Calculated properties

[DFT (PBEsol)] Sc₄SiZn₃ (R3̄m): calculated E_g = 0.0 eV
[PET-OMAD-S (machine-learned potential)] BrCl₃CsMgRb (I4mm), biaxially strained by +2% in the (001) plane: mean atomic volume = 31 A^3/atom
[DFT (PBEsol)] Cu2ZnHfS4 (I-42m), +0.8% biaxial strain in the (001) plane (remark: doubtful): average ε_∞ = 8.602, zero-frequency electronic refractive index (directional average) = 2.933
[HISS] Ba2CrNbO6 (Fm-3m) (remark: not the ground state): hole effective mass (harmonic mean over directions) = 3.116 mₑ, maximum local spin moment = 2.626 μ_B
[r2SCAN meta-GGA] AsBeNa (P6₃/mmc): cell length a = 3.814 angstrom, unit-cell parameter c = 8.888 angstrom, calculated density = 3.171 g/cm^3, mean NN distance = 2.511 angstrom, average bond length from As to its 3 closest atoms = 2.202 angstrom [expt.: a = 3.82, c = 8.948 Å (single crystal, powder and single-crystal diffraction), density = 3.16 g/cm³ (Ni2In type, directly measured density)]
[r2SCAN meta-GGA] Ag₂S₄SiSr (I222): calculated density = 4.337 g/cm^3, mean NN distance = 2.353 angstrom, cell length a = 6.747 angstrom, lattice parameter b = 6.839 angstrom, unit-cell parameter c = 7.628 angstrom, average Sr-site bond length (8 nearest neighbors) = 3.211 angstrom [expt.: Ag2S4SiSr (tetragonal, I-42m): density = 4.379 g/cm³ (X-ray density)]
[MACE-MPA-0 (machine-learned potential)] W2SO5 (P4mm), +1% biaxial strain in the (110) plane (remark: doubtful: it relaxed to a cell whose proportions differ from the given one's by over 8%; without LO-TO splitting): maximum zone-center phonon frequency (no LO-TO splitting) = 1000 cm⁻¹
[MACE-MPA-0 (machine-learned potential)] RbCa2TaO5 (Immm): formation energy per atom = -2.9 eV per atom
[r2SCAN meta-GGA] Hf₂N₂Te (Immm) (remark: doubtful): m_e* = 0.39 mₑ
[HSE06 hybrid DFT] CdIn₂P₄Si (I4̄2m): formation energy per atom = -0.3 eV per atom
[DD-PBE0] CuS₂Sc (I4̄2d), under +2.25% shear between [001] and [110]: calculated E_g = 2.0 eV [expt.: unstrained CuS2Sc (P3m1): band gap = 2.05 eV (powder, diffuse reflection spectroscopy)]
[PBEsol on HSE06 bands with spin–orbit coupling] LiBeSb (P63mc): electron mobility averaged over all directions at 300 K = 159.2 cm²/Vs, μ_n (⊥ c, T = 300 K) = 211.4 cm²/Vs, μ_e,∥c (300 K) = 54.91 cm²/Vs, orientation-averaged mobility of holes at 300 K = 573.2 cm²/Vs, in-plane (ab) hole mobility at 300 K = 404.9 cm²/Vs, μ_h (∥ c, 300 K) = 909.9 cm²/Vs